First-principles data

| compound | space group | system | theory | result | measured |
|---|---|---|---|---|---|
| ordered Mg0.75Cd0.25 | Pm-3m | - | MACE-MPA-0 (machine-learned potential) | atomic volume 22.1 A^3/atom | - |
| ZrNb3C2N2 | Pmmm | - | DFT (r2SCAN) | ΔEf -1.09 eV/atom | - |
| tetragonal BaO2 | I4/mmm | uniaxial strain ∥ [110]: -0.75% | hybrid DFT (HSE06) | atomic volume 16.5 A^3/atom | unstrained BaO2 (I4/mmm): volume = 16.52 Å³/atom (diffraction) |
| Mo8Pd | I4/mmm | - | DFT (r2SCAN) | near-Fermi-level density of states (DOS, window half-width ≈ 0.2 eV) 0.894 states/eV per atom; G_Hill 82.64 GPa; polycrystalline Young's modulus (Hill) 223.6 GPa; elastic tensor component C11 359.9 GPa; elastic tensor component C12 211.5 GPa; elastic tensor component C13 177.7 GPa | - |